Calculated properties

## NaSn2As2 (space group R-3m)
r2SCAN+rVV10 results
volume per atom: 25.4 Å³/atom
experiment: volume = 25.55 Å³/atom (diffraction)

## Fe5V3O12 (space group C2)
r2SCAN+U results
volume per atom: 10.9 Å³/atom

## AuSiP (space group P213)
r2SCAN results
volume per atom: 20.5 Å³/atom

## K2GeI6 (space group P4/mnc)
r2SCAN+rVV10 results
volume per atom: 37.9 Å³/atom